orthorhombic C₄H₁₂Si (Pnma), at 4 GPa / HSE06+D3 / theoretical minimum vertical band gap: 7.944 eV
InBiSe2 (R3m), +1.5% uniaxial strain along [1-100] / HSE06 / theoretical minimum vertical band gap: 0.605 eV / orientationally averaged effective hole mass (harmonic average): 0.244 mₑ
orthorhombic CdPb₃SSe₃ (Imm2), +2% uniaxial strain along [100], other dimensions held / r2SCAN / theoretical minimum vertical band gap: 1.411 eV
tetragonal TiSc₂SrO₆ (P4/mmm), on the lattice of SrSc2HfO6 / HSEsol / theoretical minimum vertical band gap: 1.137 eV
rhombohedral ordered AlAs₀.₇₅Sb₀.₂₅ (R3m), +2% uniaxial strain along [0001] / HSE06 / theoretical minimum vertical band gap: 1.363 eV / orientationally averaged effective hole mass (harmonic average): 0.267 mₑ / ΔE vs. the undeformed cell: 3.802 meV per atom / longitudinal stress in uniaxial tension (+) or compression (−): 2.522 GPa
Mg3Zn5S6Se2 (P3m1), on the lattice of Cd3Zn5S6Se2 / EV93 / theoretical minimum vertical band gap: 2.190 eV
trigonal ordered Al₀.₅Ga₀.₅N (P3m1), +2.4% uniaxial strain along [0001] / GW (G0W0@PBE) / theoretical minimum vertical band gap: 4.035 eV
rhombohedral GeCl₃ (R3̄), at 4 GPa / GLLB-SC / theoretical minimum vertical band gap: 5.564 eV
anti-ReO3 Cu₃N, +1.6% biaxial strain in the (110) plane / LC-ωPBE / theoretical minimum vertical band gap: 5.636 eV; vs measured: Cu3N (Pm-3m): smallest direct gap 2.22 eV (film, deposited at N2 flow ratio 0.7, 5.0 Pa, Tauc plot)
orthorhombic K₂S₃ (Cmc2₁), +0.8% uniaxial strain along [100] / HSE12 / theoretical minimum vertical band gap: 2.834 eV
Cd3Al2S5Se (R3) / r2SCANh / theoretical minimum vertical band gap: 3.063 eV
Ta2O5 (Pmmn) / LC-ωPBE / theoretical minimum vertical band gap: 9.444 eV; vs measured: Ta2O5 (Amm2): band gap 4.0 eV (powder, diffuse reflectance)
monoclinic Pb₄Zn₂I₁₁Br (Pm) / HSE06 / theoretical minimum vertical band gap: 2.649 eV
SrIn2S4 (I422) / AM05 / theoretical minimum vertical band gap: 2.308 eV
monoclinic InCuBr₄ (C2/m), -1.2% biaxial strain in the (100) plane / GLLB-SC / theoretical minimum vertical band gap: 2.257 eV
triclinic Mo₂O₂ICl₇ (P1), at 2 GPa / HSE06 / theoretical minimum vertical band gap: 1.176 eV
orthorhombic V₂O₅ (Pbam) / GLLB-SC / theoretical minimum vertical band gap: 2.545 eV; vs measured: V2O5 (Pmmn): smallest direct gap 2.3 eV (powder, diffuse reflectance)
tetragonal Cs₂GeCl₅Br (I4mm) / HSE06 / theoretical minimum vertical band gap: 3.278 eV
C2H3P (Cmc21), at 4.5 GPa / PBEsol+D3(BJ) / theoretical minimum vertical band gap: 2.009 eV
orthorhombic Ba₄AsI₅ (Immm) / r2SCAN / theoretical minimum vertical band gap: 1.814 eV
orthorhombic NiSiS (Pca2₁), on the lattice of PtSiS / LDA (remark: doubtful: the gap is so narrow that the bands may be crossed or inverted) / theoretical minimum vertical band gap: 0.624 eV
triclinic C₂₀H₁₀N₄S₂ (P1̄), at 1 GPa / rVV10 / theoretical minimum vertical band gap: 0.805 eV
orthorhombic PbO (Amm2) / GW (G0W0@r2SCAN) / theoretical minimum vertical band gap: 2.659 eV; vs measured: PbO (P4/nmm): smallest direct gap 2.84 eV (300 K, optical absorption)
trigonal HfLi₂F₆ (P3̄1m) / HSE06 / theoretical minimum vertical band gap: 10.07 eV